formula; space group; system; functional; remark; result; measured
intermetallic HfZnGa₂; P4/mmm, no. 123; -; HSE06 hybrid DFT; -; "density of states within about 0.2 eV of the Fermi level 0.225 states/eV per atom; mean Fermi velocity 9.941 10⁵ m/s"; -
magnesium hexafluorostannate (MgSnF₆); R3̄, no. 148; under 10 GPa pressure; DFT (PBEsol); -; volume 10.9 Å³/atom; -
IrCu8; I4/mmm; -; r2SCAN meta-GGA; -; volume 11.9 Å³/atom; -
AgCd2AlSe4; Cm; -1.5% uniaxial strain along [100]; DFT (PBEsol); -; volume 26.0 Å³/atom; -
ordered Ti₀.₅Zr₀.₅O₂; C2/m, no. 12; under uniaxial strain of +3% in the [001] direction; HSE06 hybrid DFT; -; "theoretical smallest direct gap 5.029 eV; median energy of the optical transitions 8.720 eV"; unstrained Ti0.5Zr0.5O2 (alloy, Pbcn): band gap = 3.65 eV (diffuse reflectance at room temperature)
intermetallic CuAg₅; Cmmm, no. 65; biaxially strained by +1.5% in the (001) plane; r2SCAN meta-GGA; -; volume 16.5 Å³/atom; -
intermetallic WIr; Cmmm, no. 65; +1.5% shear, axes [001] and [100]; r2SCAN meta-GGA; -; "density of states within about 0.2 eV of the Fermi level 0.690 states/eV per atom; mean Fermi velocity 4.182 10⁵ m/s; energy relative to the unstrained cell 1.892 meV/atom; shear stress 2.654 GPa"; -
intermetallic Ag₃Au₃In₂; C2, no. 5; -; DFT (PBEsol); doubtful; density of states within about 0.4 eV of the Fermi level 0.315 states/eV per atom; -